{"formula": "Sr5MgSeS5", "sg": "Cm", "xc": "HISS", "calculated band gap [eV]": 3.83}
{"formula": "tetragonal ScCeSi", "sg": "No. 139", "case": "-2% (001) biaxial strain", "xc": "HSE", "calculated band gap [eV]": 0.00}
{"formula": "tetragonal Cd2OS", "sg": "No. 122", "xc": "SG4", "calculated band gap [eV]": 0.22}
{"formula": "CdTe", "sg": "Pmmn", "xc": "SCAN+rVV10", "calculated band gap [eV]": 0.96, "observed": "CdTe (sphalerite, F-43m): band gap 1.5 eV (at Γ)"}
{"formula": "RbAgSe", "sg": "P63/mmc", "case": "on the lattice of RbAgS", "xc": "GW (G₀W₀@HSE06)", "calculated band gap [eV]": 1.33}
{"formula": "orthorhombic HgCdMg2SSe3", "sg": "No. 38", "xc": "SG4", "calculated band gap [eV]": 0.93}
{"formula": "BN", "sg": "P-6m2", "case": "-3% uniaxial strain along [1-100]", "xc": "TASK", "calculated band gap [eV]": 5.89, "observed": "unstrained BN (P-6m2): optical gap 6.04 eV (deep-UV cryogenic micro-photoluminescence of the exciton)"}
{"formula": "rhombohedral Zn4MgSeTe4", "sg": "No. 160", "case": "1 GPa", "xc": "HSE", "calculated band gap [eV]": 1.76}
{"formula": "RhPtNiAl3", "sg": "P3m1", "case": "-1.5% biaxial strain in the (0001) plane", "xc": "HSE", "calculated band gap [eV]": 0.00}
{"formula": "orthorhombic RhNiLa2Ge6", "sg": "No. 38", "xc": "r²SCAN", "calculated band gap [eV]": 0.00}
{"formula": "Heusler GaMnCo2", "sg": "No. 225", "case": "+1% (111) biaxial strain", "xc": "PBEsol+DMFT", "calculated band gap [eV]": 0.00, "observed": "unstrained GaMnCo2 (Fm-3m): band gap 0 eV (a metal, no gap)"}
{"formula": "trigonal Ag2PbSe2", "sg": "No. 164", "xc": "HSE12s", "calculated band gap [eV]": 1.02}
{"formula": "cubic Ag2Sb", "sg": "No. 225", "case": "at the lattice parameters of Rh2Sb", "xc": "HSE", "calculated band gap [eV]": 0.00}
{"formula": "hexagonal Ga3Cu2La", "sg": "No. 191", "case": "-1.6% (10-10) biaxial strain", "xc": "HSE", "calculated band gap [eV]": 0.00}
{"formula": "orthorhombic Sc2SSe2", "sg": "No. 71", "case": "1 GPa", "xc": "HSE", "calculated band gap [eV]": 1.19}
{"formula": "tetragonal Pt8Mn", "sg": "No. 139", "xc": "HSE", "calculated band gap [eV]": 0.00}